Simulation summary

compound  space group  system  theory  remark  result  lab value
potassium bismuth hafnium oxide (KBiHf₂O₆)  P4/mmm  -  MACE-MPA-0 (machine-learned potential)  -  shear modulus (Hill average) 64.73 GPa; Young's modulus (Hill average) 172.0 GPa; elastic constant C11 289.3 GPa; elastic constant C12 88.77 GPa; elastic constant C13 103.0 GPa; elastic constant C33 341.0 GPa  -
Ti2Ni2InP  R3m  -  PET-OMat-S+D3(BJ) (machine-learned potential)  -  shear modulus (Hill average) 65.69 GPa; Young's modulus (Hill average) 170.9 GPa; elastic constant C11 224.8 GPa; elastic constant C12 100.8 GPa; elastic constant C13 104.1 GPa; elastic constant C33 222.2 GPa  -
intermetallic Ni₂In₃  P3̄m1  (0001)-plane biaxial strain: +2%  LDA  -  volume 17.3 Å³/atom  unstrained Ni2In3 (P-3m1): volume 17.65 Å³/atom (diffraction)
GeIn₂S₂Te₂  -  two-dimensional (2D) nanosheet  rSCAN  doubtful  work function 5.48 eV  -
cuprous chromite (CuCrO₂)  C2/m  -  MACE-MPA-0 (machine-learned potential)  doubtful  volume 11.6 Å³/atom  CuCrO2 (R-3m): volume 10.91 Å³/atom (diffraction)
Zn₃SSe₂  I4̄m2  uniaxial strain ∥ [001]: -1%  Stillinger-Weber (force field)  -  energy relative to the unstrained cell 0.467 meV/atom; uniaxial stress, positive in tension -0.685 GPa  -
aluminum hafnium vanadium oxide (AlHf₂VO₈)  I4̄  (001)-plane biaxial strain: +2.4%  PBE  -  volume 10.8 Å³/atom  -
LaCrGe3  P63/mmc  spins alternating (0001) planes  PBEsol  -  calculated band gap 0.00 eV  LaCrGe3 (hexagonal, P63/mmc): band gap 0 eV (metallic, no gap)
lutetium niobium oxide (Lu₃NbO₇)  Cmmm  -  WC  -  volume 12.8 Å³/atom  -
intermetallic MoRu₂Al  Fm3̄m  -  optB88-vdW  -  volume 14.4 Å³/atom  -
zinc indate (ZnIn₂O₄)  Pnma  uniaxial strain ∥ [100]: -1.2%  PBEsol  -  volume 12.9 Å³/atom  -
GaAlNSb  P3m1  -  rev-vdW-DF2  -  density of states within about 0.2 eV of the Fermi level 0.271 states/eV per atom  -
intermetallic Ag₅CuSn₂  Pm  uniaxial strain ∥ [001]: -3.6%  r2SCAN  -  volume 17.9 Å³/atom  -
wurtzite aluminum nitride  P6₃mc  -  PBEsol  -  elastic Debye temperature 917.4 K  Debye temperature 1150 K (298 K)
iron orthoniobate (FeNbO₄)  Cmmm  (001)-plane biaxial strain: +2%  PBEsol  not the ground state  longest distance from Nb to its first shell of neighbours 2.002 Å; strain normal to the (001) plane -1.110 %  -
indium copper oxide (InCu₃O₂)  R3̄m  at 7.5 GPa  PBEsol  -  lattice constant a 5.476 Å; lattice constant c 9.643 Å; density 6.713 g/cm³; mean distance to the nearest neighbour 1.904 Å; shortest distance from O to its first shell of neighbours 1.824 Å; longest distance from O to its first shell of neighbours 1.824 Å  -
ordered Sn₀.₅Si₀.₅O₂  Cmmm  -  vdW-DF-cx  -  volume 10.2 Å³/atom  -
Ga4Te2SeS  -  sheet, +2% uniaxial strain along a shortest lattice vector, other dimensions held  PET-OMat-S (machine-learned potential)  -  energy relative to the unstrained cell 2.591 meV/atom; uniaxial stress, positive in tension 1.211 N/m  -
barium mercury arsenide (BaHg₂As₂)  I4/mmm  uniaxial strain ∥ [110]: -2.4%  WC  -  volume 24.8 Å³/atom  -
ordered PbS₀.₂₅Se₀.₇₅  Pmm2  relaxed from Pm  LDA  doubtful: it includes the strain energy of another functional's geometry  energy relative to the Pmm2 structure 0.08 meV/atom  -
lanthanum yttrium lutetium oxide (La₂Y₂Lu₂O₉)  P3m1  uniaxial strain ∥ [0001]: +2.4%  r2SCAN  doubtful  hole mass (harmonic mean over directions) 4.284 m_e  -
Mg₂TiGeO₆  R3  -  GW (G₀W₀@PBEsol)  -  calculated band gap 5.41 eV  -
Al3B3N5As  P3m1  -  SCAN  doubtful: it includes the strain energy of another functional's geometry  energy of formation -0.61 eV/atom  -
RuCoNi2Si8  R-3m  +3.6% biaxial strain in the (11-20) plane, other dimensions held  MACE-MPA-0 (machine-learned potential)  -  energy relative to the unstrained cell 36.76 meV/atom; mean in-plane stress, positive in tension 10.87 GPa  -
scandium indium aluminum oxide (ScInAl₂O₆)  P3̄m1  uniaxial strain ∥ [112̄0]: -2%  PBEsol  -  volume 10.6 Å³/atom  -
RbN2  I4/mmm  +1.5% biaxial strain in the (100) plane  PET-OMat-S (machine-learned potential)  without LO-TO splitting  top optical phonon 1935 cm-1  -
yttrium scandium chloride (YScCl₆)  R3  -  PBE+D3(BJ)  -  volume 27.5 Å³/atom  -
GdTiO3Cl  C2/m  -  PBE+U  -  energy of formation -3.51 eV/atom  -
barium titanium ruthenium oxide (Ba₂TiRuO₆)  P4/mmm  -  LDA  -  density 7.126 g/cm³; mean distance to the nearest neighbour 2.114 Å; lattice constant a 5.585 Å; lattice constant c 3.882 Å; mean distance from the Ba site to its 12 nearest neighbours 2.777 Å  -
cobalt palladium silicide (CoPdSi₂)  P2₁  -  SevenNet-0 (machine-learned potential)  without LO-TO splitting  top optical phonon 358 cm-1  -
MgZnGeSb₂  P6̄m2  at 0.5 GPa  WC  -  volume 26.2 Å³/atom  -
intermetallic IrPtCu₉Al  Imm2  -  LDA  -  calculated band gap 0.00 eV  -